BLYP run on Ga₂BaGe₂O₈ [P2₁/c, no. 14] finished: a-axis length = 8.964 Å, b lattice parameter = 10.174 Å, length of lattice vector c = 9.627 Å, lattice parameter β = 90.40 deg
OFR2 run on α-Ta₅Si₃ finished: formation energy from the elements = -0.60 eV per atom; vs experiment: formation enthalpy -76 kcal/mol (298 K)
PBE0 run on spinel-type K₂ZnC₄N₄ finished: rigidity modulus μ of the isotropic aggregate = 4.76 GPa, polycrystalline Young's modulus E = 13.1 GPa, effective isotropic Poisson ratio = 0.372, c11 = 25.2 GPa, c12 = 13.0 GPa, c13 = 13.0 GPa
RPBE run on Ag₂KSbS₃ [P1̄, no. 2] finished: mean atomic volume = 28.0 Å³ per atom; vs experiment: volume 24.70 Å³/atom (293 K, diffraction)
r2SCAN+D3 run on mullite-type Mn₂BiO₅ finished: a-axis length = 7.494 Å, b lattice parameter = 8.540 Å, length of lattice vector c = 5.721 Å; vs experiment: a = 7.53, b = 8.528, c = 5.754 Å (orthorhombic Pbam, phase P1 (magnetic ground state), 10 K, synchrotron powder XRD, on the paper's own axes)
rev-vdW-DF2 run on inverse Heusler CoFe₂Si [F4̄3m, no. 216] finished: mean atomic volume = 10.8 Å³ per atom
MS2 run on orthorhombic FeSi₂ finished: spin magnetic moment μS on the iron atom = 0.00 μB
DFT (LDA) run on corundum-type Ti₂O₃ [R3̄c, no. 167] finished: formation energy from the elements = -3.29 eV per atom; vs experiment: formation enthalpy -1520.9 kJ/mol, or -3.1526 eV/atom (β, 298 K)
HSEsol run on Sn₂P₂Se₆ [P2₁/c, no. 14] finished: a-axis length = 6.766 Å, b lattice parameter = 7.732 Å, length of lattice vector c = 11.732 Å, lattice parameter β = 124.73 deg; vs experiment: a = 6.808, b = 7.682, c = 11.667 Å (single crystal, 293 K, single-crystal X-ray diffraction, on the paper's own axes)
MACE-MPA-0 (a learned potential that was trained on PBE), at its own relaxed structure and not DFT's run on A15 Nb3Al [Pm-3n] finished: mean atomic volume = 17.6 Å³ per atom
DFT (PBEsol) run on Pb4(BO3)2(SO4) [P21/c] finished: mean atomic volume = 14.6 Å³ per atom; vs experiment: volume 14.55 Å³/atom (294 K, diffraction)
r2SCAN0 run on GaSb (gallium antimonide), structure relaxed with r2SCAN+rVV10 finished: calculated energy band gap = 1.64 eV; vs experiment: band gap 0.72 eV (cubic, 300 K)
r2SCAN+rVV10 run on CrOCl [Pmmn, no. 59] finished: energy required to separate the solid into free neutral atoms = 4.70 eV per atom
LC-ωPBE run on Tl2CdSnSe4 [I-42m], on the r2SCAN+rVV10 structure finished: calculated energy band gap = 5.06 eV; vs experiment: band gap 1.39 eV (optical)
r2SCAN, corrected for spin-orbit coupling run on ReCl₃ (rhenium chloride) [R3̄m, no. 166] finished: formation energy from the elements = -0.87 eV per atom; vs experiment: formation enthalpy -264 kJ/mol (298 K)
HSEsol run on Mn3Al2Si3O12 [Ia-3d] finished: calculated energy band gap = 5.35 eV
RPBE run on alpha-BeCl₂ (remark: it relaxed far from the starting structure) finished: formation energy from the elements = -1.44 eV per atom; vs experiment: formation enthalpy -490.8 kJ/mol (orthorhombic, 298 K)
r2SCAN0 run on CsSbS₂ [P2₁/c, no. 14], structure relaxed with r2SCAN+rVV10 finished: calculated min. direct gap = 3.66 eV
r2SCAN0 run on Cs₂AgF₄ (cesium silver fluoride) [Cmce, no. 64] finished: calculated energy band gap = 3.89 eV; vs experiment: Cs2AgF4 (phase not stated): optical gap 2.2 eV (charge-transfer absorption, optical absorption)
DFT (PBEsol) run on Nd₃Ni₁₃B₂ (neodymium nickel boride) [P6/mmm, no. 191] (remark: in its own antiferromagnetic order; 4f moments left out) finished: magnetic moment = 0.00 μB/atom; vs experiment: Nd3Ni13B2 (phase not stated): saturation moment per atom 0.381 μB (4.2 K, at 9 T)
B3LYP run on LiLuF4 [I41/a] finished: incompressibility = 86 GPa; vs experiment: bulk modulus 85 GPa (tetragonal I4_1/a, Birch-Murnaghan fit to experimental P-V data)
an optimally tuned hybrid with spin-orbit coupling run on cubic TaKO₃, based on the r2SCAN crystal structure finished: calculated min. direct gap = 4.50 eV; vs experiment: smallest direct gap 4.15 eV (295 K, spectroscopic ellipsometry)
vdW-DF3-opt2 run on SrHI₃O₉ [P2₁/c, no. 14] finished: a-axis length = 7.018 Å, b lattice parameter = 15.871 Å, length of lattice vector c = 7.298 Å, lattice parameter β = 93.44 deg
BLYP run on cattierite (CoS₂) finished: c33 = 151 GPa, c44 = 60.8 GPa, c66 = 60.8 GPa